Computed values

| Formula | Symmetry | System | Theory | Remark | Result | experiment |
|---|---|---|---|---|---|---|
| TaWS4 | P-6m2 | - | optB88-vdW | - | mean atomic volume 19.1 Å3/atom | - |
| KTiOSe | Pmm2 | - | DFT-LDA | - | density of states N(E) averaged over approximately EF ± 0.2 eV 0.599 states/eV per atom; average Fermi velocity 2.082 10⁵ m/s; spin polarisation of the electronic states near the Fermi level 88.64 %; highest spin magnetic moment among all atomic sites 0.913 μ_B | - |
| β-LiPb | - | - | r2SCAN+rVV10 | - | mean atomic volume 21.8 Å3/atom | volume = 21.84 Å³/atom (diffraction) |
| Ag5NiSn2 | Pm | - | DFT (PBEsol) | - | mass density 10.11 g/cm3; average nearest-neighbor distance 2.804 Å; lattice parameter a 5.009 Å; cell length b 4.626 Å; cell length c 5.925 Å; angle β between the conventional lattice vectors a and c 90.79 degrees | - |
| SnS | Pnma | -2% uniaxial strain along [001] | HSE06@PBE | - | calculated minimum direct band gap 1.239 eV | unstrained SnS (orthorhombic, Pnma): smallest direct gap = 1.3 eV (approximate) |
| MoB | I4_1/amd | - | PET-OMAD-S (machine-learned potential) | - | mean atomic volume 10.2 Å3/atom | volume = 10.23 Å³/atom (diffraction) |
| calcite-type SrCO3 | - | +3% strain applied along the [1-100] axis | HSE06@PBE | - | calculated energy band gap 6.57 eV | - |
| Sr2ZrTiO6 | Fm-3m | - | DFT (PBE) | - | formation energy -3.30 eV atom⁻¹ | - |
| HfVCN | P3m1 | - | SevenNet-l3i5 (machine-learned potential) | - | mean atomic volume 10.6 Å3/atom | - |
| V2Si3C5 | P3m1 | - | MACE-MPA-0 (machine-learned potential) | without LO-TO splitting | top zone-centre optical mode 728 1/cm | - |
| TaMg | Pm-3m | - | r2SCAN meta-GGA | doubtful | average Fermi velocity 4.034 10⁵ m/s | - |
| TaMoN2 | P-3m1 | - | PW91 | - | density of states N(E) averaged over approximately EF ± 0.2 eV 0.398 states/eV per atom; average Fermi velocity 6.076 10⁵ m/s | - |
| NbSi7C8 | P3m1 | (0001) in-plane biaxial strain of +3% | DFT (PBEsol) | - | strain perpendicular to the (0001) plane -0.792 % | - |
| PbAs2S4 | Pnma | pressure: 8 GPa | DFT (PBE) | - | maximum distance from S to its first-shell neighbors 2.487 Å; volumetric change -16.56 % | - |
| LuYOsMg | F-43m | - | DFT (PBEsol) | - | density of states N(E) averaged over approximately EF ± 0.2 eV 0.593 states/eV per atom; average Fermi velocity 4.616 10⁵ m/s; isotropic shear modulus μ (Hill approximation) 31.32 GPa; Hill-averaged Young's modulus 84.74 GPa; elastic stiffness constant C11 135.1 GPa; elastic stiffness constant C12 76.35 GPa | - |
| ordered Hf0.75Zr0.25O2 | P1 | - | r2SCAN meta-GGA | doubtful | directionally averaged hole effective mass (harmonic mean) 2.532 m₀ | - |
| ordered Mg0.75Zn0.25O | P4/mmm | -3% strain applied along the [001] axis | DFT-LDA | - | static k value 12.1 | - |
| CaAl2HfO6 | P4/mmm | at 6 GPa | DFT (PBE) | - | lattice parameter a 3.633 Å; cell length c 7.315 Å; mass density 6.337 g/cm3; average nearest-neighbor distance 1.962 Å; average nearest-neighbor distance at the 12-coordinate Ca site 2.679 Å | - |
| GaAl2P2N | P3m1 | - | PBEsol+D3(BJ) | - | mean atomic volume 16.6 Å3/atom | - |
| Zr6CN5 | C2/m | - | rSCAN | - | calculated energy band gap 0.00 eV | - |
| ScCu2InO4 | P-3m1 | - | r2SCAN+D3(BJ) | without LO-TO splitting | top zone-centre optical mode 746 1/cm | - |
| TiGaAl | I4_1md | +3% strain applied along the [001] axis | DFT (PBEsol) | - | mean ε_trans -0.588 % | - |
| ordered Sn0.5Ge0.5Se | P4mm | - | PBEsol0 | - | calculated minimum direct band gap 1.356 eV | - |
| BaIn2 | P4/nmm | -3% strain applied along the [110] axis | r2SCAN meta-GGA | without LO-TO splitting | top zone-centre optical mode 133 1/cm | - |
| Pb2TiReO6 | Fm-3m | - | r2SCAN meta-GGA | - | density of states N(E) averaged over approximately EF ± 0.2 eV 0.446 states/eV per atom | - |
| TiOHCl | Pmm2 | (001) in-plane biaxial strain of +1.6% | DFT (PBEsol) | - | total magnetic moment per atom 0.31 μB per atom | - |
| PtCdSb3 | I4mm | - | r2SCAN+SOC | - | density of states N(E) averaged over approximately EF ± 0.2 eV 0.481 states/eV per atom | - |
| HfGe2SiO8 | Pm | (001) in-plane biaxial strain of +1.6% | r2SCANh | doubtful: it includes the strain energy of another functional's geometry | strain energy per atom 10.40 meV per atom | - |
| Zn2HfGeO6 | R3 | - | optB86b-vdW | - | directionally averaged hole effective mass (harmonic mean) 3.511 m₀ | - |
| TaSi2C3 | P3m1 | +3% uniaxial strain along [0001] | SCAN | - | calculated energy band gap 0.00 eV | - |
| Cd3S2Te | I-4m2 | - | DFT (PBE) | - | formation energy -0.56 eV atom⁻¹ | - |
| MnCoGa2 | I4/mmm | uniaxial [001] strain of -2.25%, laterally clamped | DFT (PBEsol) | - | average nearest-neighbor distance 2.522 Å; min. Co–1NN distance 2.522 Å; maximum distance from Co to its first-shell neighbors 2.740 Å | - |